First-principles data

DFT-r2SCAN predicts that Ni21Ga2B6 (Fm-3m) has a compression modulus of 241 GPa. DFT-r2SCAN predicts that MnNi6Al (P4/mmm) has a compression modulus of 192 GPa. DFT-r2SCAN gives Co2Ni3 (R-3m) a compression modulus of 222 GPa. DFT-r2SCAN gives In7Te10 (R32) a compression modulus of 15 GPa. DFT-r2SCAN predicts that Y7Zr8TiN16 (P-1) has a compression modulus of 214 GPa. DFT-r2SCAN gives V4SiC3 (P6_3/mmc) a compression modulus of 253 GPa. r2SCAN+U gives dimolybdenum pentoxide (Mo2O5) (Pmmn) a compression modulus of 111 GPa. DFT-r2SCAN predicts that Y12Co5Hg (Immm) has a compression modulus of 56 GPa. When YbB12 (Fm-3m) is measured, the bulk modulus is 201.5 GPa (single crystal, 0 K, ultrasonic pulse-echo). r2SCAN+rVV10 gives ytterbium dodecaboride (YbB12) (Fm-3m) a compression modulus of 217 GPa. r2SCAN+rVV10 gives Y2GaSi (P2_1/m) a compression modulus of 84 GPa. DFT-r2SCAN predicts that Co2Si-type distrontium germanide has a compression modulus of 30 GPa. r2SCAN+rVV10 predicts that Tl3AsSe4 (Pnma) has a compression modulus of 22 GPa.